DFT results

formula  symmetry  system  functional  remark  theoretical bandgap [eV]  experiment
PbSO4  -  atomically thin sheet, constrained to the SnSO4 lattice  HSE06@PBE  -  5.87  -
Ga2PSb  #160  under 8 GPa pressure  HSE03  -  0.28  -
cubic SrTiO3  Pm-3m  -0.8% biaxial strain in the (001) plane  PBEsol  -  1.84  unstrained SrTiO3 (perovskite, Pm-3m): band gap 3.27 eV
MnCo2CuGe2  #164  under +6.75% shear between [1-100] and [0001]  PBEsol  -  0.00  -
WMoP2I2  #187  -  PBEsol  -  0.00  -
RhAl3N  #221  constrained to the Fe3RhN lattice  PBE  -  0.00  -
Mo3WS6Se2  #187  [11-20] axis strained by +2.25%, remaining dimensions unchanged  GFN1-xTB (tight binding)  -  0.38  -
GeSi2O6  #21  biaxial ε∥ = +1%, (100) plane  PBEsol  -  4.30  -
In6TeSSe4  -  atomically thin sheet, uniaxial ΔL/L0 = +0.8% along the in-plane direction orthogonal to a shortest lattice vector  PBE  -  1.38  -
SnGe4Si  Imm2  +2% biaxial strain in the (001) plane  r2SCAN  doubtful: so small a gap may close between the k-points  0.07  -
SnO  -  atomically thin sheet  r2SCAN+D3(BJ)  -  3.43  -
Nb2ZrN3  #71  -  LAK  -  0.00  -